First-principles data

With PBE, we obtain for tetragonal hafnium oxide an average volume per atom of 11 Å³/atom. Experiment gives HfO2 (P21/c) a volume of 11.53 Å³/atom (diffraction).
With r2SCANh, we obtain for TlBiS₂ (thallium bismuth sulfide) (space group R3̄m, no. 166) a calculated band-gap energy of 1.1 eV. Experimentally, it has a band gap of 0.4 eV.
Calculations on Ga5AlN6 (space group P3m1) with PBE0@PBE yield a calculated band-gap energy of 4.1 eV.
With PBE+D3(BJ), we obtain for Al₂SbPO₈ (space group P222, no. 16) (keeping the Al₂BiPO₈ lattice) an avg. NN distance rNN of 1.738 Å and a mean Sb-site bond distance (CN = 4) of 1.944 Å.
With PBEsol, we obtain for Ba₂SrTi₃O₉ (space group P3̄m1, no. 164) a calculated minimum direct energy gap of 1.971 eV.
With PBE0@PBE, we obtain for a sheet of MoSSe a calculated band-gap energy of 2.7 eV.
With GW (G0W0 from PBEsol), we obtain for TiGeO₄ (space group Cmmm, no. 65) (biaxially strained by -1% in the (100) plane) a calculated band-gap energy of 2.9 eV.
With PBE, we obtain for YCrO3 (space group Pnma) (+3.6% shear strain between [100] and [001]) (remark: not the ground state) a maximum site-projected spin moment of 2.929 μB. In the lab, unstrained YCrO3 (orthorhombic perovskite, Pnma) shows an ordered moment of 2.45 μB (for Cr, 12 K, neutron powder diffraction).
Calculations on GaAlSb₂ (space group R3m, no. 160) with PW91 yield a calculated minimum direct energy gap of 0.157 eV.
Calculations on Ba2TiSnO6 (space group P4/mmm) (+1% biaxial strain in the (110) plane) with r2SCAN yield an energy difference ΔE with respect to the unstrained lattice of 2.410 meV/atom and a mean in-plane stress σ∥ (positive = tensile) of 3.157 GPa.
Calculations on B2 RhAl (space group Pm-3m) with PBE (remark: doubtful) yield an average vF of 5.038 10⁵ m/s.
Calculations on TaNbO₅ (space group C2/m, no. 12) (+2% [010] uniaxial strain) with BLYP yield a calculated minimum direct energy gap of 1.800 eV.
With r2SCAN, we obtain for smithsonite (zinc carbonate) a mass density of 4.440 g/cm3, an avg. NN distance rNN of 1.454 Å and a lattice parameter a of 4.661 Å. As measured, ZnCO3 (R-3c) has a density of 4.4 g/cm³ (smithsonite) and a = 4.653, c = 15.026 Å (smithsonite).
With revPBE, we obtain for Ti₃Hf (space group P6₃/mmc, no. 194) a density of states within about 0.2 eV of the Fermi energy of 1.063 states/eV per atom.
With SevenNet-l3i5 (machine-learned potential), we obtain for GaAlP₂ (space group P4̄m2, no. 115) (biaxially strained by -0.5% in the (001) plane) an energy difference ΔE with respect to the unstrained lattice of 0.351 meV/atom and a mean in-plane stress σ∥ (positive = tensile) of -0.544 GPa.
Calculations on InGa₂P₃ (space group I4̄m2, no. 119) with rev-vdW-DF2 yield a conduction-band effective mass of 0.07 mₑ.
Calculations on Cu₂PbSiSe₄ (space group I4̄, no. 82) with PBE (remark: doubtful) yield a conduction-band effective mass of 0.41 mₑ.
With LAK, we obtain for Pd (palladium) (space group Fm3̄m, no. 225) an elastic stiffness coefficient c44 of 47.16 GPa, a νH of 0.409, a longitudinal wave velocity of the polycrystalline aggregate of 3.903 km/s, a speed of sound (shear waves, polycrystal) of 1.532 km/s and a Debye temperature derived from elastic moduli of 203.8 K. When it is measured, the C44 is 71.7 GPa (fcc, 298 K), the Poisson's ratio is 0.39 (fcc), the longitudinal speed of sound is 4372 m/s (polycrystal, 293 K), the transverse speed of sound is 1900 m/s (fcc) and the Debye temperature is 270 K (resistivity, Bloch-Grüneisen fit, high-temperature value (theta/3 to theta)).
Calculations on Ti₄NbN₅ (space group R3̄m, no. 166) with LAK yield a density of states within about 0.2 eV of the Fermi energy of 0.370 states/eV per atom.
With MACE-MPA-0 (machine-learned potential), we obtain for Hf₄TiCN₄ (space group R3m, no. 160) (biaxially strained by -1.5% in the (0001) plane) an energy difference ΔE with respect to the unstrained lattice of 8.673 meV/atom and a mean in-plane stress σ∥ (positive = tensile) of -8.245 GPa.
With PBE, we obtain for MgZn2O3 (space group Imm2) a first-shell Mg bond distance (max.) of 1.987 Å.
Calculations on In₃GaAs₄ (space group R3m, no. 160) (biaxially strained by +0.8% in the (0001) plane) with MACE-MPA-0 (machine-learned potential) (remark: without LO-TO splitting) yield an ω_max(Γ) of 231 1/cm.
With LDA, we obtain for Ge5Si3 (space group P3m1) an average volume per atom of 21 Å³/atom.
Calculations on Ga7AlP3As5 (space group Pm) (-2% biaxial strain in the (001) plane) with PET-OMAD-S (machine-learned potential) yield an energy difference ΔE with respect to the unstrained lattice of 8.865 meV/atom and a mean in-plane stress σ∥ (positive = tensile) of -3.358 GPa.